Computed values

According to optB86b-vdW, tetragonal Heusler Rh₂FeSn has a mean atomic volume of 14.9 Å^3/atom.
At the rev-vdW-DF2 level, bixbyite Y₂O₃ shows a longitudinal sound velocity of 6.77 km/s, a S-wave velocity VS of 3.59 km/s and a Debye temperature (ΘD) of 485 K. As measured, it has a longitudinal speed of sound of 6.66 km/s (cubic, polycrystal, 298 K, resonance), a transverse speed of sound of 3.712 km/s (polycrystal, 99.7% dense, ultrasonic) and a Debye temperature of 460 K (approximate).
According to vdW-DF-cx, C15 TaCo₂ (space group Fd3̄m) has a formation energy of -0.25 eV per atom.
According to MS2, CaZn₂N₂ (space group P3̄m1) has a computed energy band gap of 0.78 eV. Measurements on CaZn2N2 (P-3m1) find a band gap of 1.9 eV (crystalline CaZn2N2, powder, 300 K, optical absorption).
At the DFT-PBE level, rocksalt YbS shows a lattice parameter along the a axis of 5.577 angstrom. Experimentally, it has a = 5.68 Å.
At the rVV10 level, macedonite (PbTiO₃) shows a formation energy of -2.52 eV per atom. In experiments on PbTiO3 (P4mm), the formation enthalpy is -1198.7 kJ/mol, or -2.4847 eV/atom (macedonite, 298.15 K).
According to r²SCAN+rVV10, marcasite-type RuAs₂ has a formation energy of -0.47 eV per atom.
At the revPBE level, tetradymite-type Sb2Te2Se (space group R-3m) (remark: it relaxed far from the starting structure) shows a formation energy of -0.19 eV per atom.
At the DFT-r2SCAN level, monoclinic WO₂ shows a mean atomic volume of 11.1 Å^3/atom. In the lab, WO2 (P21/c) shows a volume of 11.09 Å³/atom (diffraction).
According to revTPSS, rubidium-intercalated graphite (RbC₈) has a mean atomic volume of 13.4 Å^3/atom.
According to optB86b-vdW, dimorphite (As4S3) (space group Pnma) has a lattice parameter along the a axis of 9.025 angstrom, a b lattice parameter of 7.911 angstrom and a lattice parameter c of 10.202 angstrom. Experimentally, As4S3 (Pnma) has a = 9.12, b = 7.99, c = 10.1 Å (diffraction, on the paper's own axes).
At the r²SCAN+U level, T′-phase Nd₂CuO₄ shows a lattice parameter along the a axis of 3.957 angstrom and a lattice parameter c of 12.247 angstrom. In the lab, it shows a = 3.942, c = 12.12 Å (tetragonal).